| formula | symmetry | system | method | remark | result | experiment |
|---|---|---|---|---|---|---|
| Cd2HgSTe2 | P3m1 | - | PET-OMat-S (machine-learned potential) | - | lowest optical phonon at the zone centre (negative if imaginary) 22.15 cm⁻¹; mean lattice thermal conductivity at 300 K 1.180 W/(m K); lattice thermal conductivity across the c axis at 300 K 1.262 W/(m K); lattice thermal conductivity along the c axis at 300 K 1.015 W/(m K); mean lattice thermal conductivity at 300 K with a single isotope of each element 1.187 W/(m K) | - |
| Sc2NiAl | Pmm2 | - | HSE06 | - | bulk modulus 80 GPa | - |
| CuInAl3GaO8 | R3m | under biaxial strain of -1% in the (0001) plane | HSE06 | - | strain normal to the (0001) plane 0.711 % | - |
| BiSbSSe2 | Cm | - | SevenNet-0+D3(BJ) (machine-learned potential) | - | formation energy -0.38 eV per atom | - |
| Na3AuO | Pm-3m | - | PBEsol+D3(BJ) | - | formation energy -0.81 eV per atom | - |
| MgZn2HgTe4 | Pm | - | PET-OMat-S (machine-learned potential) | - | volume 32.5 Å³ per atom | - |
| Mo3Cu | Pm-3n | constrained to the Mo3Al lattice | HSE06 | - | theoretical band gap 0.00 eV | - |
| 3R-molybdenum diselenide | - | +1% strain applied along the [1-100] axis | rVV10 | - | energy relative to the unstrained cell 0.947 meV/atom; uniaxial stress, positive in tension 1.420 GPa | - |
| NaAuBaSe2 | P2/c | - | revTPSS | - | theoretical smallest direct gap 2.455 eV | - |
| γ-germanium nitride | - | 5 GPa | r²SCAN | - | lattice constant a 8.163 Å; density 6.691 g/cm³; mean distance to the nearest neighbour 1.908 Å; shortest distance from Ge to its first shell of neighbours 1.880 Å; longest distance from Ge to its first shell of neighbours 1.978 Å; change in volume -1.915 % | Ge3N4 (Fd-3m) at ambient pressure: a = 8.213 Å (powder, X-ray diffraction); Ge3N4 (γ, spinel, Fd-3m) at ambient pressure: density 6.57 g/cm³ |
| In3Ga4PAs6 | Cm | - | AM05 | doubtful: the gap is so narrow that the bands may be crossed or inverted | theoretical band gap 0.08 eV | - |
| CdTlF6 | R-3 | - | vdW-DF2 | - | density of states within about 0.2 eV of the Fermi level 0.485 states/eV per atom | - |
| NiCu7 | Fm-3m | - | PET-OMat-S (machine-learned potential) | without LO-TO splitting | highest zone-center phonon 260 cm⁻¹ | - |
| TaSe2H | R3m | - | DSH | - | theoretical smallest direct gap 2.893 eV | - |
| Ti2PtN | R-3m | - | r²SCAN | - | density of states within about 0.2 eV of the Fermi level 0.536 states/eV per atom; mean Fermi velocity 3.728 10⁵ m/s; Drude plasma energy (mean over directions) 4.396 eV; Drude plasma energy (in the basal plane) 5.136 eV; resistivity times mean free path, ρλ (mean over directions) 11.70 10⁻¹⁶ Ω m²; resistivity times mean free path, ρλ (in the basal plane) 8.676 10⁻¹⁶ Ω m² | - |
| Nb8AsP7 | Cmm2 | 3 GPa | r²SCAN | - | density of states within about 0.4 eV of the Fermi level 0.220 states/eV per atom | - |
| Fe2IrZn | P4/mmm | - | r²SCAN | - | formation energy -0.14 eV per atom | - |
| Pb4SSe2Te | Cmmm | - | HSE06 | doubtful | hole mass (harmonic mean over directions) 0.130 m_e | - |
| La2Rh | R-3m | - | r²SCAN | - | density of states within about 0.2 eV of the Fermi level 1.044 states/eV per atom; mean Fermi velocity 3.598 10⁵ m/s; Drude plasma energy (mean over directions) 3.903 eV; Drude plasma energy (in the basal plane) 4.113 eV; Drude plasma energy (along c) 3.445 eV; resistivity times mean free path, ρλ (mean over directions) 13.68 10⁻¹⁶ Ω m² | - |
| Ca2PdZn2 | C2/m | - | r²SCAN | - | density of states within about 0.4 eV of the Fermi level 0.485 states/eV per atom | - |
| GaAl2N3 | Imm2 | constrained to the ScAl2N3 lattice | HSEsol | - | theoretical smallest direct gap 3.961 eV | GaAl2N3 (alloy, P63mc): band gap 4.87 eV (film, optical transmittance and reflectance) |
| CuCN | R3m | on the lattice of AgCN | PET-MAD-S 1.6+D3(BJ) (machine-learned potential) | doubtful: it relaxed to a cell whose proportions differ from the given one's by over 8% | lowest optical phonon at the zone centre (negative if imaginary) 200.7 cm⁻¹ | - |
| half-Heusler HfRhAs | F-43m | - | PET-OMAD-S+D3(BJ) (machine-learned potential) | - | volume 17.6 Å³ per atom | - |
| Ca6Si2O | Fm-3m | - | r²SCAN | - | electron effective mass 0.13 electron masses | - |
| PdPt7Ge2 | Cm | - | PBEsol+SOC | doubtful | density of states within about 0.2 eV of the Fermi level 0.646 states/eV per atom | - |
| SnCd3SeTe3 | R3m | - | r²SCAN | - | formation energy -0.46 eV per atom | - |
| CaAlSnH | P3m1 | - | r2SCAN+D3(BJ) | - | formation energy -0.46 eV per atom | - |
| RbAgC2 | P4/mmm | - | MACE-MPA-0 (machine-learned potential) | without LO-TO splitting | highest zone-center phonon 1908 cm⁻¹ | highest zone-centre phonon 1961 cm⁻¹ (powder, Raman) |
| ZrTi2Se6 | P-3m1 | - | HSE06+D3(BJ) | - | volume 21.4 Å³ per atom | - |
| ScIn2AlN4 | R-3m | - | PET-MAD-S 1.6 (machine-learned potential) | without LO-TO splitting | highest zone-center phonon 690 cm⁻¹ | - |
| Cu4HgO5 | I4/m | - | r²SCAN | without LO-TO splitting | highest zone-center phonon 728 cm⁻¹ | - |
| KNaTl2I4 | P2/m | -3% strain applied along the [100] axis | LDA | - | volume 37.4 Å³ per atom | - |